{"formula": "3C-silicon carbide", "case": "biaxial ε∥ = +2%, (110) plane", "xc": "SevenNet-l3i5 (machine-learned potential)", "V/N [Å³ per atom]": 11, "lab value": "unstrained SiC (F-43m): volume 10.35 Å³/atom (diffraction)"}